Sr8Fe3N8 (C2/m): theory against experiment

### Volume
| source | value | notes |
|---|---|---|
| r2SCAN | 18.8 Å³/atom | calculated |
| PBE | 19.02 Å³/atom | calculated |
| lab | 18.96 Å³/atom | 295 K, diffraction |